AlIn<sub>2</sub>P<sub>3</sub> in P3m1, no. 156, -1% biaxial strain in the (11-20) plane | GW (G0W0@PBE) | theoretical smallest direct gap 1.751 eV
Sn<sub>2</sub>Ag<sub>3</sub>Ni<sub>3</sub> in Pmm2, no. 25 | MACE-MPA-0 (machine-learned potential) | shear modulus (Hill average) 26.26 GPa | Young's modulus (Hill average) 72.23 GPa
TiSiO<sub>4</sub> in Cmmm, no. 65 | PBEsol | hole mass (harmonic mean over directions) 1.777 m_e | shear modulus (Hill average) 149.6 GPa | Young's modulus (Hill average) 375.8 GPa | Poisson's ratio (Hill average) 0.256 | longitudinal speed of sound in a polycrystal 10.36 km/s
MnPO<sub>4</sub> in Cmcm, no. 63, +1% biaxial strain in the (001) plane | PBE | density of states within about 0.4 eV of the Fermi level 0.136 states/eV per atom | spin polarisation near the Fermi level 99.91 % | largest spin moment on one atom 3.677 μB | energy relative to the unstrained cell 1.354 meV/atom | mean in-plane stress, positive in tension 2.257 GPa
alpha-PbO2-type SnO<sub>2</sub> | vdW-DF-cx | volume 12 Å³ per atom [experimental value: SnO2 (P42/mnm): volume = 11.92 Å³/atom (diffraction)]
Zn<sub>6</sub>Cd<sub>2</sub>S<sub>7</sub>Se in Cm, no. 8 | Stillinger-Weber (force field) | lowest optical phonon at the zone centre (negative if imaginary) 58.77 cm⁻¹
GeSe, isolated sheet | LDA | lowest optical phonon at the zone centre (negative if imaginary) 70.51 cm⁻¹
B<sub>2</sub>AlAs<sub>3</sub> in Imm2, no. 44 | HSE06@PBE | theoretical smallest direct gap 1.480 eV